monoclinic BiLaNa2Te4 (P2/m) was studied in HISS, where its theoretical E_g^dir equals 2.270 eV.
LaSbS2F2 (Pmn21) was studied in DFT (LDA), where its electron band mass equals 0.53 m_0.
Within MACE-MPA-0 (machine-learned potential), BaSrLaNbO6 (Cm) (remark: doubtful: the cell and its end members may not have kept one structure) is found to have a mixing enthalpy with respect to C2/m Ba2LaNbO6 and C2/m Sr2LaNbO6 of 5.831 meV atom⁻¹.
Within DFT (PBEsol), rhombohedral Al4InAs4P (R3m) is found to have an E_f of -0.4 eV per atom.
Within MACE-MPA-0 (machine-learned potential), cubic InRh2Cd (Fm-3m) is found to have a volume per atom of 17 Å^3/atom.
monoclinic AlAg2SrGe (C2) was studied in hybrid DFT (HSE06), where its theoretical band gap equals 0.0 eV.
Mg6Ti2NbPb3 (C2/m) was studied in SevenNet-0 (machine-learned potential), where its Voigt–Reuss–Hill shear modulus equals 16.37 GPa, its VRH-averaged elastic modulus E equals 44.92 GPa, its maximum zone-centre phonon frequency ω_max of the modelled cell equals 244.3 cm⁻¹, its mixing enthalpy with respect to P4/mmm Mg2TiPb and P4/mmm Mg2NbPb equals -3.195 meV atom⁻¹, its Hill-averaged Poisson ratio equals 0.372 and its aggregate compressional wave velocity V_P equals 3.608 km/s.
Within hybrid DFT (HSE06), AlN (-2.25% biaxial strain parallel to (11-20), zero out-of-plane strain) is found to have a theoretical E_g^dir of 5.982 eV. Experiment gives unstrained AlN (P63mc) a band gap of 6.02 eV (298 K, direct).
Within DFT (LDA), triclinic SeTe2 (P1) ((001) biaxial strain, ε = -0.5%) (remark: without LO-TO splitting) is found to have a highest-frequency Γ mode without LO–TO splitting of 161 cm⁻¹.
tetragonal Ba4GeP (P4/mmm) ([110], [001] shear strain component = +5.4%) was studied in DFT (r2SCAN), where its theoretical band gap equals 0.0 eV.
rhombohedral Y2GeS (R-3m) was studied in PET-OMAD-S (machine-learned potential) (remark: without LO-TO splitting), where its highest-frequency Γ mode without LO–TO splitting equals 253 cm⁻¹.
Within hybrid DFT (HSE06), cubic SnCaSr (F-43m) is found to have a lowest ω_opt(Γ) (< 0 if imaginary) of 120.8 cm⁻¹.
Within hybrid DFT (HSE06), triclinic InCu2BTe3Se (P1) is found to have an E_f of -0.2 eV per atom.
Within DFT (LDA), Mg2Nb2O7 (C2/m) is found to have an electron band mass of 1.69 m_0.
monoclinic GaAlIn2S4 (Cm) ((010) biaxial strain, ε = +1%) was studied in DFT (PBEsol), where its strain energy equals 1.131 meV atom⁻¹ and its mean biaxial stress (tension positive) equals 0.768 GPa.
tetragonal Mo3Nb (P42/mmc) was studied in r²SCAN+SOC, where its volume per atom equals 16 Å^3/atom.
NaCl-type InP was studied in DFT (LDA), where its volume per atom equals 20 Å^3/atom. In experiments on InP (F-43m), the volume is 25.03 Å³/atom (diffraction).
trigonal Zn3Hg2Cd3S8 (P3m1) (under 3 GPa) was studied in DFT (LDA), where its volume per atom equals 22 Å^3/atom.
trigonal TiHfSe2Te2 (P3m1) (+2% biaxial strain parallel to (0001), zero out-of-plane strain) was studied in r²SCAN+rVV10, where its average nearest-neighbor distance ⟨d_NN⟩ equals 2.698 angstrom, its shortest Te nearest-neighbour distance equals 2.828 angstrom and its first-shell Te bond distance (max.) equals 2.883 angstrom.
Within PET-MAD-S 1.6 (machine-learned potential), L12 SnNi3 (Pm-3m) is found to have a lowest ω_opt(Γ) (< 0 if imaginary) of 149.6 cm⁻¹.
rhombohedral Rh3La2Ge (R-3m) was studied in optB88-vdW (remark: doubtful: it includes the strain energy of another functional's geometry), where its E_f equals -0.8 eV per atom.
Within DFT (PBEsol), Sr3Al2As4 (C2/c) is found to have a lowest ω_opt(Γ) (< 0 if imaginary) of 53.98 cm⁻¹.
tetragonal AlLiSe2 (P-4m2) was studied in rev-vdW-DF2, where its directional harmonic mean hole mass ⟨1/m_h*⟩⁻¹ equals 0.614 m_0, its Voigt–Reuss–Hill shear modulus equals 16.02 GPa, its VRH-averaged elastic modulus E equals 38.79 GPa, its elastic tensor component C11 equals 71.57 GPa and its elastic tensor component C12 equals 18.11 GPa.
Within hybrid DFT (HSE06), Mg3HgTe4 (P-43m) (at 6 GPa) is found to have a volume per atom of 30 Å^3/atom.
monoclinic GaInS2 (P21/m) ((010) biaxial strain, ε = +2.4%) was studied in TASK, where its theoretical band gap equals 1.9 eV.
tetragonal Sn2BeMgP4 (I-4) was studied in HSEsol, where its theoretical band gap equals 1.8 eV.
Within DFT (PBEsol), orthorhombic SnSr2Te3 (Immm) is found to have a ρ of 5.401 g cm⁻³, an average nearest-neighbor distance ⟨d_NN⟩ of 3.230 angstrom, an a-axis lattice constant of 4.606 angstrom, a b-axis lattice constant of 6.510 angstrom, a cell length c of 13.88 angstrom and an average Sr-site bond length (6 nearest neighbors) of 3.282 angstrom.
monoclinic Li3PSSe3 (Cm) was studied in PET-OMat-S (machine-learned potential), where its volume per atom equals 22 Å^3/atom.
D019 Co3W (uniaxial strain ∥ [0001]: -2%) was studied in DFT (PBEsol) (remark: without LO-TO splitting), where its highest-frequency Γ mode without LO–TO splitting equals 335 cm⁻¹.
Within DFT (PBEsol), monoclinic InSc2Y3N6 (C2/m) is found to have a lowest ω_opt(Γ) (< 0 if imaginary) of -48.93 cm⁻¹.
monoclinic Al2CaO4 (P21/m) ((001) biaxial strain, ε = -0.8%) was studied in DFT (PBEsol), where its theoretical band gap equals 5.0 eV.
Within PET-OMAD-S+D3(BJ) (machine-learned potential), rhombohedral In2SSe2 (R-3m) is found to have a volume per atom of 23 Å^3/atom.